* CsKAg in Cmcm: r²SCAN volume 63.5 Å³ per atom
* Ba2Rh3Pd in R-3m, wavelength: 633, thickness: 10: GGA-PBEsol mean absorption of a small sphere in water from 700 to 1350 nm 5.2 μm² per μm³, mean ε2 of the transitions between bands from 800 to 2500 nm 41.3
* LuAgSe2 in P-421m: r²SCAN density-of-states mass of the electrons 0.55 mₑ, electron mass in the lightest direction 0.45 mₑ, electron mass in the heaviest direction 0.53 mₑ, electrons' distance to the next band at their edge 0.20 eV, density-of-states mass of the holes 0.55 mₑ, hole mass in the lightest direction 0.55 mₑ
* Cs$_2$BrClF$_2$ in I4mm, no. 107: r²SCAN volume 30.0 Å³ per atom
* SrPt$_2$Ge$_2$ in P4/nmm, no. 129: r²SCAN+rVV10, from the optical spectrum plasma energy of the free electrons 4.90 eV
* GaSeBr in P3m1, no. 156: HSE06+D3 volume 26.7 Å³ per atom
* RbPbF3 in R3c: r²SCAN energy of formation -2.69 eV per atom
* Ba$_3$Ni$_2$As$_2$H$_4$ in I4/mmm, no. 139: r²SCAN, from the Fermi surface mean plasma frequency 3.00 eV
* NbSiP in P4/nmm, no. 129: r²SCAN energy of formation -0.72 eV per atom
* PbHfO$_3$ in R3m, no. 160: DD-r²SCANH with spin-orbit coupling calculated band gap 4.37 eV [lab value: PbHfO3 (perovskite, Pbam): band gap = 3.4 eV (optical measurement)]
* MgSnN$_2$ in Pna2$_1$, no. 33: HSE calculated band gap 2.30 eV [lab value: MgSnN2 (alloy, Fm-3m): band gap = 2.3 eV]
* GaSbO$_4$ in Cmmm, no. 65: HSE volume 10.8 Å³ per atom
* Al2CO in R-3m: r²SCAN energy of formation -1.22 eV per atom
* SiPCl in Pmn21: r²SCAN+rVV10 mean electron mass 0.36 electron masses
* FrGeCl3 in Cmc21: r²SCAN+rVV10 energy of formation -1.58 eV per atom
* KNbO$_3$ in R3m, no. 160: r²SCAN density 2.15 g/cm³, energy above competing phases 795 meV/atom, cohesive energy 5.14 eV/atom [lab value: KNbO3 (orthorhombic, Amm2): density = 4.617 g/cm³]
* Zr$_4$Cu$_3$ in P6/mmm, no. 191: GGA-PBE density 7.34 g/cm³, energy above competing phases 79 meV/atom, cohesive energy 5.13 eV/atom, states at Fermi level 1.41 per eV per atom
* MgHgIn in Imm2, no. 44: r²SCAN volume 22.9 Å³ per atom
* La$_3$ThAs$_4$ in Pm-3m, no. 221: r²SCAN energy of formation -1.79 eV per atom
* Hg$_3$(SeO$_4$)(TeO$_3$)$_2$ in P2$_1$, no. 4: r²SCAN+rVV10 net moment 0.00 μB per atom
* LiZr$_2$N$_3$ in C2/m, no. 12: r²SCAN energy above competing phases -31 meV/atom
* Nb$_2$S$_3$Cl$_4$ in P1, no. 1: r²SCAN, static, by perturbation theory powder-averaged static d 9.25 pm/V, largest static d for like polarisations 13.53 pm/V
* TbMo$_6$As$_2$S$_6$ in R-3, no. 148: r²SCAN density 6.39 g/cm³, energy above competing phases 168 meV/atom, states at Fermi level 0.44 per eV per atom
* CsAg$_3$S$_2$ in P-3m1, no. 164: r²SCAN+rVV10 change of the mean refractive index with pressure 112.85 10⁻³ per GPa, largest stress-optic coefficient 145.7 per TPa, largest acousto-optic figure of merit for longitudinal sound 621.54 10⁻¹⁵ s³/kg, largest Brillouin figure n⁷p²/ρv 1318.1 10⁻⁹ m² s/kg